DFT results

| formula | space group | case | method | remark | result | experimental value |
|---|---|---|---|---|---|---|
| Al1 Cu2 In1 Ni2 Ti2 | P-4m2 | - | DFT (PBEsol) | - | lowest optical phonon frequency at Γ (imaginary shown as negative) 63.09 cm⁻¹; ρ_ph(300 K) in the ab plane 34.73 uOhm cm; c-axis resistivity due to electron-phonon scattering at 300 K 39.74 uOhm cm; electron-phonon coupling strength λ 0.273; electron mean free path at 300 K 5.265 nm | - |
| SrGa2Se4 (strontium selenogallate) | I422 | - | DFT (PBEsol) | - | mean atomic volume 25.9 A^3/atom | - |
| chalcopyrite CuBS2 | - | +2% biaxial strain parallel to (110) | DFT (PBEsol) | - | ε(0) 9.9 | - |
| BeCdSe2 (beryllium cadmium selenide) | Pna2_1 | - | MACE-MPA-0 (machine-learned potential) | - | Voigt–Reuss–Hill shear modulus 26.29 GPa; Young's modulus E in the Hill approximation 68.30 GPa; highest phonon frequency at q = 0 for the cell used in the calculation 484.5 cm⁻¹; Poisson's ratio (Voigt–Reuss–Hill average) 0.299; longitudinal sound velocity v_l (polycrystalline) 4.258 km s⁻¹; v_t (polycrystal) 2.281 km s⁻¹ | - |
| RbNaMgO2 (rubidium sodium magnesium oxide) | C2/c | -1.5% biaxial strain parallel to (001) | DFT (PBEsol) | - | calculated band-gap energy 2.76 eV | - |
| AgGa2Ge (silver gallium germanide) | P4/mmm | - | DFT (PBEsol) | - | C33 98.88 GPa; C44 8.99 GPa; direction-averaged Drude plasma frequency 9.382 eV; Drude plasma frequency for light polarized in the basal plane 9.178 eV; ħω_p,c 9.777 eV; mean ρ_0 × λ over crystal directions 7.626 10⁻¹⁶ Ω m² | - |
| ZnIn2Te4 (zinc indium telluride) | P-42m | - | DFT-LDA | - | mean atomic volume 31.9 A^3/atom | - |
| Cs1 S1 Se1 Y1 | R3m | - | PET-OMAD-S (machine-learned potential) | - | E_form -1.83 eV atom⁻¹ | - |
| As1 S2 Sb2 | C2/m | at 2 GPa | rVV10 | - | average DOS within approximately ±0.2 eV of the Fermi level 0.017 states/eV per atom | - |
| As4 Ga3 In2 Sb1 | Imm2 | - | DFT-LDA | - | mean atomic volume 25.4 A^3/atom | - |
| LaFeF6 (lanthanum iron fluoride) | Fm-3m | -1.6% biaxial strain parallel to (110) | PET-OMat-S (machine-learned potential) | without LO-TO splitting | top zone-centre optical mode 594 cm⁻¹ | - |
| Be1 Se2 Te3 Zn4 | Cm | at 3 GPa | N12 | - | calculated band-gap energy 1.43 eV | - |
| Ge1 P1 Rb1 | R3m | - | DFT (PBEsol) | - | C13 15.79 GPa; C33 75.42 GPa; C44 22.85 GPa; Poisson's ratio (Voigt–Reuss–Hill average) 0.223; longitudinal sound velocity v_l (polycrystalline) 4.268 km s⁻¹; v_t (polycrystal) 2.548 km s⁻¹ | - |
| Al4 As1 In1 P4 | R3m | - | DFT (r2SCAN) | - | electron band mass 0.34 m0 | - |
| AuSb2 (gold diantimonide) | Pnnm | - | AM05 | - | mean atomic volume 25.9 A^3/atom | AuSb2 (Fm-3m): volume 24.57 Å³/atom (diffraction) |
| CoSn2 | I4/mcm | - | vdW-DF3-opt1 | - | mean atomic volume 18.1 A^3/atom | volume 18.42 Å³/atom (diffraction) |
| S1 Se3 Ti2 | Pm | -1.5% axial strain in the [100] direction | HSE06+D3(BJ) | - | average DOS within approximately ±0.2 eV of the Fermi level 0.104 states/eV per atom; E_strain 0.901 meV/atom; uniaxial stress (tension positive) -0.964 GPa | - |
| TaCu3Zn2 intermetallic | P4/mmm | - | DFT (r2SCAN) | - | c-axis resistivity–mean free path product 18.39 10⁻¹⁶ Ω m² | - |
| Sr3Ti2ZrO9 (strontium titanium zirconium oxide) | P-3m1 | - | GW (G0W0 from HSE06) | - | calculated band-gap energy 4.23 eV | - |
| MgAl2O4 spinel | Fd-3m | - | HSE06+BSE | - | RI at 589 nm (incl. excitons) 1.777 | refractive index 1.723 (spinel, at 589 nm, approximate value) |
| C2 O2 Rb1 | C2/m | in the unit cell of CsC2O2 | hybrid DFT (HSE06) | - | calculated band-gap energy 4.28 eV | - |
| TiRhBi intermetallic | F-43m | - | DFT (PBEsol) | - | bulk modulus B_0 139 GPa | - |
| YAlO3 (yttrium orthoaluminate) | Imma | - | vdW-DF3-opt1 | - | mean atomic volume 10.1 A^3/atom | YAlO3 (P63/mmc): volume 12.34 Å³/atom (diffraction) |
| Bi1 Sb1 Se2 Te1 | P2_1/m | - | BEEF-vdW | - | lowest optical phonon frequency at Γ (imaginary shown as negative) 35.00 cm⁻¹ | - |